Calculated properties

As measured, Fe (Im-3m) has an ordered moment of 2.2 μB (for Fe, polarized neutron diffraction). r²SCAN predicts that bcc Fe (space group Im-3m) has a density of states within about 0.4 eV of the Fermi level of 0.714 states/eV per atom, a spin polarisation near the Fermi level of -40.17 % and a largest spin moment on one atom of 2.587 μB.

r²SCAN predicts that AlGe3Si4Ti4 (space group C2) has a density of states within about 0.4 eV of the Fermi level of 0.412 states/eV per atom and an energy of mixing from TiSiGe and TiAlSi in the Fdd2 structure of -10.52 meV/atom.

GFN1-xTB (tight binding) predicts that a neutral vacant Zr site in CuSe4Zr2 (space group I4_1/amd) (supercell size: 28 atoms) has a density of states within about 0.4 eV of the Fermi level of 0.406 states/eV per atom.

r²SCAN predicts that a neutral Ti-on-Hf antisite in HfTiN (space group Cmmm) (24-atom cell) has a density of states within about 0.4 eV of the Fermi level of 0.452 states/eV per atom.

GGA-PBEsol gives a neutral Pt-on-Pd antisite (site 1 of 3) in PdPtGe (space group P1) (27-atom cell) a density of states within about 0.4 eV of the Fermi level of 0.226 states/eV per atom.

PBE+D3 gives an In-on-Cu substitution (site 2 of 3) in Cu5Sn2Te7 (space group C2) (x_In = 20%) a density of states within about 0.4 eV of the Fermi level of 0.336 states/eV per atom.

GGA-PBE predicts that a neutral vacant Zr site in CHfNZr (space group P4/mmm) (supercell size: 32 atoms) has a density of states within about 0.4 eV of the Fermi level of 0.229 states/eV per atom.

optB88-vdW predicts that a Ni-on-Fe substitution in Fe4LaP12 (space group Im-3) (x_Ni = 12.5%) has a density of states within about 0.4 eV of the Fermi level of 0.045 states/eV per atom.

DFT-LDA predicts that a W-on-Mo substitution (site 1 of 2) in MoN (space group P6_3/mmc) (1 out of 16) has a density of states within about 0.4 eV of the Fermi level of 0.416 states/eV per atom.

r²SCAN predicts that Si4TaV (space group F222) has a density of states within about 0.4 eV of the Fermi level of 0.343 states/eV per atom.

DFT-LDA predicts that beta1-AlCu3 (remark: doubtful: the k-mesh, or the interpolation on it, may be too coarse) has a density of states within about 0.4 eV of the Fermi level of 0.265 states/eV per atom.

GGA-PBEsol predicts that the neutral O self-interstitial in OZr3 (space group P6_322) (supercell size: 24 atoms) has a density of states within about 0.4 eV of the Fermi level of 0.613 states/eV per atom.

DFT-LDA predicts that a neutral vacant Hf site in C3HfTa2 (space group P-3m1) (supercell size: 24 atoms) has a density of states within about 0.4 eV of the Fermi level of 0.266 states/eV per atom.

GGA-PBE predicts that Cl2Sb2WZr (space group P-6m2) has a density of states within about 0.4 eV of the Fermi level of 0.446 states/eV per atom.

GGA-PBEsol predicts that a neutral vacant Sr site in O6Sr2TaTi (space group P4/mmm) (supercell size: 30 atoms) has a density of states within about 0.4 eV of the Fermi level of 0.131 states/eV per atom.

Measurements on Ga4Mn (Im-3m) find an ordered moment of 0.8 μB (for Mn, at 1.5 K, by neutron powder diffraction, on a polycrystal). DFT-LDA gives Ga4Mn (space group Im-3m) a density of states within about 0.4 eV of the Fermi level of 0.416 states/eV per atom and a largest spin moment on one atom of 1.027 μB.

rSCAN predicts that a neutral vacant Al site (site 3 of 3) in Al6TaTi (space group Cmmm) (supercell size: 32 atoms) has a density of states within about 0.4 eV of the Fermi level of 0.398 states/eV per atom.

GGA-PBEsol gives Ni2Pd4Sn3 (space group Amm2) a density of states within about 0.4 eV of the Fermi level of 0.372 states/eV per atom.

DFT-LDA predicts that a neutral F interstitial in Si2CGe (space group P3m1) (36-atom cell) has a density of states within about 0.4 eV of the Fermi level of 0.182 states/eV per atom.

Measurements on FeNi3 (Pm-3m) find an ordered moment of 3 μB (for Fe, ordered alloy, approximate value, neutron scattering). GGA-PBE gives FeNi3 (space group I4/mmm) a density of states within about 0.4 eV of the Fermi level of 0.974 states/eV per atom, a spin polarisation near the Fermi level of -57.96 % and a largest spin moment on one atom of 2.842 μB.

vdW-DF-cx gives CHf2N2Zr (space group Imm2) (with -1% equibiaxial strain parallel to (001) in the ordered crystal's frame) a density of states within about 0.4 eV of the Fermi level of 0.238 states/eV per atom.

GGA-PBE predicts that AgCuAl2 (space group P2/m) has a density of states within about 0.4 eV of the Fermi level of 0.350 states/eV per atom.

GGA-PBE gives Ni substituting for Co in YCoGa5 (space group P4/mmm) (1 in 4) a density of states within about 0.4 eV of the Fermi level of 0.353 states/eV per atom.

DFT-LDA predicts that Co3LaNi2 (space group Cmmm) has a density of states within about 0.4 eV of the Fermi level of 1.367 states/eV per atom, a spin polarisation near the Fermi level of -63.51 % and a largest spin moment on one atom of 1.436 μB.

GGA-PBE predicts that Ag3In (space group Cmmm) (biaxially strained by +0.5% in the (110) plane) has a density of states within about 0.4 eV of the Fermi level of 0.290 states/eV per atom.

r²SCAN gives a Ga-on-Ni substitution in CoFe2Ni2 (space group I4/mmm) (1 out of 10) a density of states within about 0.4 eV of the Fermi level of 0.780 states/eV per atom, a spin polarisation near the Fermi level of -61.42 %, a net spin moment of the cell of 40.99 μB and a largest spin moment on one atom of 2.849 μB.

DFT-LDA predicts that Cl substituting for O (next to 1 Mn and 2 Ru) in RuMnO4 (space group Cmmm) (25% Cl) (remark: doubtful) has a density of states within about 0.4 eV of the Fermi level of 0.546 states/eV per atom, a spin polarisation near the Fermi level of 4.87 %, a net spin moment of the cell of 1.848 μB and a largest spin moment on one atom of 2.264 μB.

GGA-PBE predicts that Hf2S (space group P6_3/mmc) has a density of states within about 0.4 eV of the Fermi level of 0.420 states/eV per atom.

GGA-PBEsol predicts that Nb2SSe7W2 (space group Pm) (remark: doubtful) has a density of states within about 0.4 eV of the Fermi level of 0.373 states/eV per atom.

GGA-PBE predicts that neutral N in an interstitial position in shandite-type In2Ni3S2 (supercell size: 28 atoms) has a density of states within about 0.4 eV of the Fermi level of 0.475 states/eV per atom.

GFN1-xTB (tight binding) gives CSi7 (space group P-43m) a density of states within about 0.4 eV of the Fermi level of 0.213 states/eV per atom.

revTPSS gives Ni7Pt (space group Fm-3m) a density of states within about 0.4 eV of the Fermi level of 1.350 states/eV per atom, a spin polarisation near the Fermi level of -63.40 % and a largest spin moment on one atom of 0.775 μB.